First-principles data

Formula	Symmetry	Functional	Atomic volume [A^3/atom]	expt.
W4B3	C2/m	r²SCAN	11.5	-
Bi2OY3	P4/nmm	r²SCAN	25.5	-
Zr8O3N6	R-3m	r²SCAN	12.3	-
AsInO4	P3121	HSE	16.2	-
Hf5In2B8	Immm	r²SCAN	12.8	-
C2Hf3Pb2	C2/m	r²SCAN	18.8	-
K3S15Sc7Zr3	Cm	GGA-PBEsol	21.9	-
BaCaO4	P21/c	r²SCAN	15.0	-
AlCa7	P4/mmm	r²SCAN	38.3	-
Ir18Mo16Ru19Zn27	P-4m2	r²SCAN	14.1	-
BaSe2	P63/mmc	HSE06+D3	37.7	BaSe2 (C2/c): volume = 33.10 Å³/atom (diffraction)
Ni2SiTa3	Fd-3m	r²SCAN	14.3	-